Calculated properties

| Formula | Symmetry | Functional | Volume per atom [Å^3/atom] | lab value |
|---|---|---|---|---|
| rhombohedral SrCuGaAl | R3m | r²SCAN | 22.2 | - |
| rhombohedral Ba2Cu6GaAl | R-3m | r²SCAN | 20.1 | - |
| ScCoIr2B | P4/mmm | r²SCAN | 13.3 | - |
| CaZnGa4 | Cmcm | r²SCAN | 18.9 | - |
| monoclinic Na2CrSe3 | C2/m | r²SCAN | 21.9 | - |
| Ti2MnAl3 | P63/mmc | r²SCAN | 15.6 | - |
| orthorhombic ordered SrGa1.5Al2.5 | Ibam | r²SCAN | 21.4 | - |
| CrWF6 | R-3 | r2SCAN+U | 12.9 | - |
| orthorhombic (NH4)2AlB5O10·4H2O | C222_1 | r²SCAN | 8.9 | volume = 9.12 Å³/atom (293 K, diffraction) |
| monoclinic Cs2Cu2US4 | C2/m | r2SCAN+rVV10 | 24.6 | - |
| orthorhombic AlSiAs3 | Pnma | r²SCAN | 20.4 | - |
| cubic Sr2HoReO6 | Fm-3m | r²SCAN | 14.0 | - |